Calculated properties

rock-salt YSb [Fm-3m] by r2SCAN+rVV10 -> mean atomic volume 30 Å³/atom; vs measured: volume = 29.28 Å³/atom (diffraction)